Simulation summary

## Al2 Bi1 Sb1, film, in (110) orientation,, ~9 Å thick, outermost Bi replaced by As
HSE06 results
computed minimum direct band gap: 1.527 eV

## CdGaSbTe [R3m]
HSE06 results
computed minimum direct band gap: 0.608 eV

## In2S3 [Fddd]
HISS results
computed minimum direct band gap: 2.290 eV
lab value: In2S3 (β, I41/amd): smallest direct gap = 2.0 eV (300 K, optical)

## Ce2N2Se [P-3m1], (10-11) surface, 15.1 Å film
HSE12s results
computed minimum direct band gap: 1.501 eV

## Ga1 O4 Ta1 [Pbcn, No. 60], (010)-oriented surface, film thickness 11.6 Å
HISS results
computed minimum direct band gap: 5.780 eV

## Ga2Al3N5 [C2/m], (001) surface, 9.2 Å film
HSE06 results
computed minimum direct band gap: 3.317 eV
lab value: Al0.6Ga0.4N (alloy, wurtzite, P63mc): band gap = 4.72 eV (film, 295 K, optical transmission)

## Ag2 Ge1 Hg1 Se4 [I-42m, No. 121]
HSE06 results
computed minimum direct band gap: 0.514 eV

## ordered Cd0.2Hg0.4Zn0.4Te [C2, No. 5], (100)-oriented surface, film thickness 10.0 Å
PBEsol results
computed minimum direct band gap: 1.379 eV

## FrYO2 [P63/mmc], (11-20) surface, 8.9 Å film
HSE06 results
computed minimum direct band gap: 2.399 eV

## ordered GaSe0.5S0.5 [P2/m, No. 10], free-standing 2D crystal, 1 ML
r2SCAN+D3(BJ) results
computed minimum direct band gap: 2.659 eV

## Br2 S2 Zr1 [P-1, No. 2], free-standing 2D crystal, 1 ML
rVV10 results
computed minimum direct band gap: 1.635 eV

## Ba1 O5 Se2 [C2/c, No. 15], free-standing 2D crystal, 2-layer-thick film
r2SCAN+D3(BJ) results
computed minimum direct band gap: 3.645 eV

## N2 O1 Zr2 [C2/m, No. 12], (010)-oriented surface, film thickness 6.4 Å
HSE06 results
computed minimum direct band gap: 2.323 eV

## GaAl2N3, (010) film, about 14 Å thick ({110} on the underlying cubic axes), with Sc for the outermost Al
PBEsol results
computed minimum direct band gap: 2.218 eV

## tetragonal KBH4, (100)-oriented surface, film thickness 11.6 Å
SG4 results
computed minimum direct band gap: 5.343 eV

## double perovskite Sr2InNbO6 [P21/c, No. 14], (010)-oriented surface, film thickness 5.8 Å
HSE06 results
computed minimum direct band gap: 4.232 eV